DFT results

SevenNet-0 (machine-learned potential) run on MnRuNiAl in F-43m, +2.25% uniaxial strain along [001] finished: volume = 12.8 Å³/atom
GW (G0W0 from r2SCAN) run on ordered In₀.₅Ga₀.₅N in I4̄2d, no. 122 finished: calculated band gap = 1.28 eV [experiment: In0.5Ga0.5N (alloy, wurtzite, P63mc): band gap 1.75 eV (film, 295 K, optical absorption)]